Calculations on substitutional Ir on the Co site in rhombohedral magnesium lanthanum cobalt oxide MgLa2CoO6 (space group R-3) (1-in-4 replacement) with hybrid DFT (HSE06) yield a calculated maximum gap around the Fermi energy of 2.462 eV, a calculated gap between the highest occupied and lowest unoccupied levels of 0.000 eV, a cell spin magnetic moment of 4 μ_B and a maximum local spin moment of 1.474 μ_B.
Calculations on monoclinic strontium hafnium tin oxide Sr2HfSnO6 (space group P21/c) with DFT (LDA) yield a calculated maximum gap around the Fermi energy of 4.045 eV and a calculated gap between the highest occupied and lowest unoccupied levels of 4.045 eV.
With DFT (PBEsol), we obtain for InGa6N7 (space group R3) a calculated maximum gap around the Fermi energy of 1.285 eV and a calculated gap between the highest occupied and lowest unoccupied levels of 1.285 eV.
With GW (G₀W₀@r2SCAN), we obtain for WMoSSe3 (space group Pmm2) a calculated maximum gap around the Fermi energy of 1.247 eV and a calculated gap between the highest occupied and lowest unoccupied levels of 1.247 eV.
With mBJ, we obtain for substitutional Te on the Se site in chalcopyrite AgAlSe2 (1-in-16 replacement) a calculated maximum gap around the Fermi energy of 2.218 eV and a calculated gap between the highest occupied and lowest unoccupied levels of 2.218 eV. Measurements on undoped AgAlSe2 (chalcopyrite, I-42d) find a band gap of 2.55 eV.
Calculations on Se substituting for S (next to 4 Cd and 2 Mg) in MgCdS2 (space group Pmmn) (1 in 16) with CAM-B3LYP+SOC yield a calculated maximum gap around the Fermi energy of 4.659 eV and a calculated gap between the highest occupied and lowest unoccupied levels of 4.659 eV.
Calculations on substitutional Ga on the Bi site in rhombohedral barium bismuth tantalum oxide Ba2BiTaO6 (space group R-3) (1-in-4 replacement) with hybrid DFT (HSE06) yield a calculated maximum gap around the Fermi energy of 3.299 eV and a calculated gap between the highest occupied and lowest unoccupied levels of 3.299 eV. Experimentally, Ba2BiTaO6 (R-3) has a band gap of 3.2 eV (film, 40 nm, optical absorption).
Calculations on an isolated sheet of CoSb2O3Br2 with N12-SX yield a calculated maximum gap around the Fermi energy of 3.785 eV, a calculated gap between the highest occupied and lowest unoccupied levels of 3.785 eV and a maximum local spin moment of 2.642 μ_B.
Calculations on CuZn3InS5 (space group P1) with HISS yield a calculated maximum gap around the Fermi energy of 2.846 eV and a calculated gap between the highest occupied and lowest unoccupied levels of 2.846 eV.
Calculations on tetragonal CuIn5S4Se4 (space group P-42m) with DFT (r2SCAN) yield a calculated maximum gap around the Fermi energy of 0.614 eV and a calculated gap between the highest occupied and lowest unoccupied levels of 0.614 eV. In experiments on CuIn5S4Se4 (phase not stated), the band gap is 1.3 eV (film, spray pyrolysis).
With hybrid DFT (HSE06), we obtain for a neutral Sn vacancy in cubic cesium tin mercury bromide Cs2SnHgBr6 (space group Fm-3m) (calculated in a cell of 40 atoms) a calculated maximum gap around the Fermi energy of 0.699 eV and a maximum local spin moment of 0.196 μ_B.
Calculations on As substituting for N in UN2 (space group Fm-3m) (1 in 32) with hybrid DFT (HSE06) yield a calculated maximum gap around the Fermi energy of 1.148 eV and a calculated gap between the highest occupied and lowest unoccupied levels of 1.148 eV.
Calculations on a neutral Se vacancy (site 2 of 4) in trigonal SnPt3S4Se4 (space group P3m1) (calculated in a cell of 36 atoms) with HSE06+D3(BJ) yield a calculated maximum gap around the Fermi energy of 0.278 eV and a calculated gap between the highest occupied and lowest unoccupied levels of 0.278 eV.
Calculations on substitutional Sb on the S site (site 2 of 3) in monoclinic Bi3PS3 (space group P21/m) (1-in-12 replacement) with hybrid DFT (HSE06) (remark: doubtful: the cells may differ in a second way, such as a distortion that only some of them made, so their differences needn't come from the stated change) yield a calculated maximum gap around the Fermi energy of 0.851 eV.
With DFT (PBEsol), we obtain for substitutional Ga on the Nb site in ζ-Nb2O5 (1-in-8 replacement) (remark: doubtful) a calculated maximum gap around the Fermi energy of 2.104 eV. When undoped Nb2O5 (U3O8 type) is measured, the band gap is 3.3 eV.
With r2SCAN+D3(BJ), we obtain for triclinic AgPS4 (space group P-1) a calculated maximum gap around the Fermi energy of 0.620 eV and a calculated gap between the highest occupied and lowest unoccupied levels of 0.620 eV.